1. Ga2 In1 P3 Y6 (space group C2/m): r²SCAN average DOS within approximately ±0.4 eV of the Fermi level 0.437 states/eV per atom, shear modulus (VRH average) 37.98 GPa, E_Hill 95.90 GPa, highest Gamma-point phonon wavenumber of the calculated cell 313.5 1/cm, ΔH_mix relative to Y2InP (R-3m) and Y2GaP (R-3m) 10.65 meV per atom, Hill-averaged Poisson ratio 0.262
2. Mg1 Se3 Sn1 (space group R-3): r²SCAN electron effective mass m* 0.09 m0
3. ordered Rb0.5Li0.5Br (space group Immm), pressure: 4.5 GPa: r²SCAN total (electronic + ionic) dielectric constant 5
4. ordered Ge0.25Si0.75 (space group Pmmn): GFN1-xTB (tight binding) cell volume per atom 23 Å³/atom
5. Cd1 I4 Na2 (space group Cmmm): r2SCAN+D4 lowest q = 0 optical phonon frequency ν_opt (minus sign if imaginary) 39.84 1/cm, mean electronic dielectric constant ε_∞ 3.643, orientationally averaged refractive index in the long-wavelength limit 1.909
6. Br5 Cs4 Ga1 (space group I4): TASK electron effective mass m* 1.07 m0
7. MgLa2HfO6 (space group C2/m): MACE-MPA-0 (machine-learned potential) cell volume per atom 13 Å³/atom
8. Ga1 In1 Se6 Zn3 (space group R3m): r2SCAN+D3(BJ) lowest q = 0 optical phonon frequency ν_opt (minus sign if imaginary) 26.11 1/cm
9. Al2 Ir1 Mo1 Ru2 (space group I4mm): r²SCAN (remark: doubtful) ΔH_mix relative to MoIr3Al2 (P4/mmm) and MoRu3Al2 (P4/mmm) -22.26 meV per atom
10. C1 Hf2 N3 Nb2 (space group Cmmm): r2SCAN+SOC average DOS within approximately ±0.2 eV of the Fermi level 0.302 states/eV per atom
11. Ta2Mn3Si (space group R-3m): OFR2 magnetic moment per atom 0.5 Bohr magnetons per atom
12. BaPdO3 (space group P6322): SevenNet-0 (machine-learned potential) bulk modulus B_0 79 GPa
13. Cu1 Ge1 Si1 Zr1 (space group P4/nmm): SevenNet-l3i5 (machine-learned potential) (remark: without LO-TO splitting) highest Γ-point phonon frequency 323 1/cm
14. vacancy-ordered double perovskite Cs2ZrBr6 (space group Fm-3m): PET-OMat-S+D3(BJ) (machine-learned potential) lowest q = 0 optical phonon frequency ν_opt (minus sign if imaginary) 29.65 1/cm
15. FeSi-type AuBe: r²SCAN (remark: doubtful: the k-mesh, or the interpolation on it, may be too coarse) average DOS within approximately ±0.2 eV of the Fermi level 0.226 states/eV per atom
16. Zr4S3SeTe4 (space group P3m1), on the lattice of Sn4S3SeTe4: HSE calculated band gap E_g 0.3 eV
17. B1 CaO: r2SCAN+D4 cell volume per atom 14 Å³/atom; vs experimental value: volume = 13.95 Å³/atom (298 K, diffraction)
18. Ir2 Ti1 Y1 (space group P4/mmm): r²SCAN ab-plane electron-phonon resistivity at 300 K 35.52 μΩ·cm, c-axis ρ_e-ph at 300 K 33.60 μΩ·cm, λ 0.689, 300 K electron mean free path 5.476 nm
19. Ba1 La1 O5 Zr2 (space group P4/mmm), at the lattice parameters of BaLaTi2O5: PBEsol+U average DOS within approximately ±0.2 eV of the Fermi level 0.207 states/eV per atom
20. Al1 Ge1 O3 (space group P-31m), pressure: 2.5 GPa: r²SCAN (remark: without LO-TO splitting) highest Γ-point phonon frequency 834 1/cm
21. AgIn5 (space group P4/mmm): MACE-MPA-0 (machine-learned potential) lowest q = 0 optical phonon frequency ν_opt (minus sign if imaginary) 11.20 1/cm
22. ordered Ge0.125Si0.875 (space group Pmm2): GFN1-xTB (tight binding) cell volume per atom 22 Å³/atom
23. Al1 Ga1 S1 Se2 (space group Cm): rVV10 cell volume per atom 23 Å³/atom
24. Al2 S2 Se1 (space group Imm2): GGA-PBEsol calculated lowest direct bandgap 1.077 eV
25. InGa3P3Sb (space group P3m1): optPBE-vdW bulk modulus B_0 58 GPa
26. Zn2Si (space group Fm-3m): HSE average DOS within approximately ±0.2 eV of the Fermi level 0.167 states/eV per atom, average Fermi velocity 10.47 10⁵ m/s, shear modulus (VRH average) 33.91 GPa, E_Hill 88.57 GPa, C11 108.7 GPa, C12 59.77 GPa
27. In1 Mn1 Pd2 (space group Fm-3m): GGA-PBEsol (remark: without LO-TO splitting) highest Γ-point phonon frequency 189 1/cm
28. beta-Al2TiO5, +2.4% [010] uniaxial strain: r²SCAN energy relative to the unstrained structure 5.178 meV per atom, uniaxial stress (+ tensile, − compressive) 6.781 GPa
29. Ti4MoAl3 (space group P4/mmm): HSE calculated band gap E_g 0.0 eV
30. β-As2Te3 (space group R-3m), (0001)-plane biaxial strain: -1.6%: HISS calculated band gap E_g 0.7 eV; vs experimental value: unstrained As2Te3 (monoclinic, C2/m): band gap = 1.0 eV (0 K)
31. Sc1 Zn3 (space group Fm-3m): WC average DOS within approximately ±0.2 eV of the Fermi level 0.312 states/eV per atom, average Fermi velocity 7.618 10⁵ m/s
32. C1 Hf1 N3 Zr3 (space group P3m1): HSE average DOS within approximately ±0.2 eV of the Fermi level 0.221 states/eV per atom